Simulation summary

## GaBNP (Pmc2_1, No. 26), -2.4% [100] uniaxial strain
DFT (r2SCAN) results
a: 3.154 Å
b-axis lattice constant: 5.711 Å
c: 5.165 Å
crystallographic density Dx: 4.481 g cm⁻³
mean NN distance: 1.790 Å
shortest B–neighbor distance in the first coordination shell: 1.604 Å

## Cs3PS3 (R3m), -0.75% uniaxial strain along [1-100]
DFT (r2SCAN) results
εs: 8.7

## MgZnNa2F6 (Fm-3m)
DFT-LDA results
electron band mass: 0.51 m_0

## GeSi7 (Pmm2, No. 25), +2% [001] uniaxial strain
DFT (PBEsol) results
energy difference ΔE with respect to the unstrained lattice: 3.002 meV per atom
uniaxial stress σ (positive in tension): 2.406 GPa

## BaMg2P2O8 (P-3, No. 147), lattice parameters set to SrMg2P2O8 values
DFT (r2SCAN) results
mean NN distance: 1.661 Å
Ba-site bond length averaged over the 6 nearest neighbours: 2.680 Å

## zinc metavanadate (Amm2, No. 38)
hybrid DFT (HSE06) results
calculated smallest valence-to-conduction band gap at the same k-point: 3.314 eV
measured: ZnV2O6 (C2/m): smallest direct gap = 2.6 eV (powder, diffuse reflectance)

## NaScPb2O6 (R3, No. 146), (10-10)-plane biaxial strain: +0.5%
DFT (r2SCAN) results
energy difference ΔE with respect to the unstrained lattice: 0.383 meV per atom
⟨σ∥⟩ (tension positive): 0.919 GPa

## ScZr2ZnN (P4/mmm, No. 123)
SG4 results
V/N: 16.8 Å3/atom

## silver iron sulfide (I-4, No. 82)
r2SCAN+rVV10 results
V/N: 20.4 Å3/atom
measured: AgFeS2 (I-42d): volume = 20.04 Å³/atom (diffraction)

## Ti4C2AsSe (P-6m2, No. 187)
DFT (r2SCAN) results
phonon-limited basal-plane resistivity at 300 K: 28.62 μΩ-cm
c-axis ρe-ph at 300 K: 42.30 μΩ-cm
λ: 0.350
mean free path le of conduction electrons at 300 K: 5.967 nm

## LiAg3I4 (I-42m, No. 121), (001)-plane biaxial strain: +1%
r2SCAN+D3(BJ) results
calculated energy band gap: 2.41 eV

## SnSi2Ge3 (P3m1, No. 156), (0001)-plane biaxial strain: -1%
hybrid DFT (HSE06) results
remark: doubtful
calculated energy band gap: 0.35 eV